With GGA-PBEsol, we obtain for Sr$_{2}$AuSb in Fm-3m a mean atomic volume of 29 Å3/atom.
With r²SCAN+rVV10, we obtain for Cs$_{4}$Pd$_{2}$Te$_{3}$Se in Cmc2$_{1}$ (Cm-ordered, unlike-pair fraction 50%) an E$_{form}$ of -1.0 eV/atom.
With rSCAN, we obtain for Ga4PAs3 in Amm2 a mean atomic volume of 22 Å3/atom.
With DFT-LDA, we obtain for zinc-blende mercury(II) selenide (+1.2% shear deformation between [110] and [001]) a strain energy of 0.280 meV per atom and a shear stress σ$_{s}$ of 0.269 GPa.
Calculations on Sn$_{3}$Cd$_{3}$STe$_{5}$ in Cm with PET-OMAD-S (machine-learned potential) yield a G$_{H}$ of 19.95 GPa, a Young's modulus (Voigt–Reuss–Hill average) of 51.93 GPa, a Poisson's ratio (Voigt–Reuss–Hill average) of 0.301, a polycrystalline longitudinal sound velocity of 3.216 km/s, a transverse sound velocity v$_{t}$ of the polycrystalline aggregate of 1.715 km/s and an elastic-constant Debye temperature T$_{D}$ of 188.3 K.
Calculations on trimanganese dinitride in I4/mmm ((001)-plane biaxial strain: -1%) with r²SCAN (remark: not the ground state) yield a net magnetization of 1.8 μ_B/atom.
With PET-OMat-S (machine-learned potential), we obtain for Cs$_{2}$RbKCd$_{4}$P$_{4}$ in C2/m ((010)-plane biaxial strain: +1%) a strain energy of 1.102 meV per atom and a mean in-plane stress σ$_{∥}$ (positive = tensile) of 0.521 GPa.
With PET-OMat-S (machine-learned potential), we obtain for Ta$_{6}$Pt$_{7}$ in R-3m an elastic stiffness coefficient c$_{44}$ of 14.28 GPa and a Poisson's ratio (Voigt–Reuss–Hill average) of 0.392.
Calculations on RuAl$_{3}$ in P6$_{3}$/mmc with GGA-PBEsol yield an average DOS within approximately ±0.2 eV of the Fermi level of 0.264 states/eV per atom, a G$_{H}$ of 76.52 GPa, a Young's modulus (Voigt–Reuss–Hill average) of 195.9 GPa, an elastic stiffness coefficient c$_{11}$ of 279.8 GPa, an elastic stiffness coefficient c$_{12}$ of 136.8 GPa and an elastic stiffness coefficient c$_{13}$ of 52.17 GPa.
Calculations on Fe$_{5}$CoPd$_{2}$Ni$_{2}$ in P4/mmm (+2% (001) biaxial strain, out-of-plane dimension fixed) with PET-OMat-S (machine-learned potential) yield a strain energy of 9.073 meV per atom and a mean in-plane stress σ$_{∥}$ (positive = tensile) of 5.926 GPa.
With SevenNet-0 (machine-learned potential), we obtain for SrSiF6 in R-3 an E$_{form}$ of -3.5 eV/atom.
Calculations on BaNiCl$_{6}$ in R-3m with r²SCAN (remark: doubtful: two programs disagree under PBEsol) yield a reflectivity at 589 nm of 19.12 % and an extinction coefficient at 589 nm of 1.057.
Calculations on Lu$_{5}$Ru$_{4}$In in P4/mmm with PET-OMat-S (machine-learned potential) yield an E$_{form}$ of -0.5 eV/atom.
With r²SCAN, we obtain for CuGa$_{2}$AsS$_{2}$ in I-4m2 a cell parameter a of 3.843 Å, a unit-cell edge length c of 16.23 Å, a calculated density of 4.738 g cm⁻³ and a mean distance to the closest neighbouring atom of 2.333 Å.
Calculations on Ga2SeS in R3m (+2% biaxial strain in the (0001) plane) with rev-vdW-DF2 yield a mean atomic volume of 24 Å3/atom.
With GAM, we obtain for cobalt diselenide in C2/m a mean atomic volume of 18 Å3/atom. Experimentally, CoSe2 (Pa-3) has a volume of 16.76 Å³/atom (diffraction).
With GGA-PBEsol, we obtain for Ca$_{2}$PtPdPb$_{4}$ in Amm2 an average DOS within approximately ±0.2 eV of the Fermi level of 0.415 states/eV per atom.
With PBEsol+DMFT, we obtain for ScCr$_{2}$AlO$_{6}$ in R3 (+1.6% axial strain along [0001] at fixed cross-section) a max. long-lived d moment (PM state) of 2.919 μ_B and a largest equal-time local magnetic moment of any d shell of 3.061 μ_B.
With GGA-PBEsol, we obtain for MgHf$_{2}$Ni$_{4}$Al in P-3m1 ((10-10)-plane biaxial strain: +0.5%) a mean atomic volume of 14 Å3/atom.
With PET-OMAD-S (machine-learned potential), we obtain for Li$_{2}$LaSi$_{2}$ in P4/mmm a G$_{H}$ of 28.21 GPa, a Young's modulus (Voigt–Reuss–Hill average) of 69.49 GPa, an elastic stiffness coefficient c$_{11}$ of 85.43 GPa, an elastic stiffness coefficient c$_{12}$ of 61.79 GPa, an elastic stiffness coefficient c$_{13}$ of 20.03 GPa and an elastic stiffness coefficient c$_{33}$ of 49.77 GPa.
With WC, we obtain for SrYFe$_{2}$O$_{5}$ in P4/mmm a net magnetization of 0.8 μ_B/atom.
With r²SCAN+D3(BJ), we obtain for LuSe$_{5}$ in Cmcm ((010)-plane biaxial strain: -3%) a cell parameter a of 3.743 Å, a unit-cell edge length b of 15.01 Å, a unit-cell edge length c of 10.85 Å, a calculated density of 6.212 g cm⁻³, a mean distance to the closest neighbouring atom of 2.583 Å and a shortest bond length from Se to its first coordination sphere of 2.407 Å.
Calculations on TiW$_{2}$Al$_{2}$ in P4/mbm with MS-B86bl yield a mean atomic volume of 15 Å3/atom.
With PET-OMAD-S (machine-learned potential), we obtain for tetragonal AISe (+1% (110) biaxial strain, out-of-plane dimension fixed) a strain energy of 1.913 meV per atom and a mean in-plane stress σ$_{∥}$ (positive = tensile) of 1.095 GPa.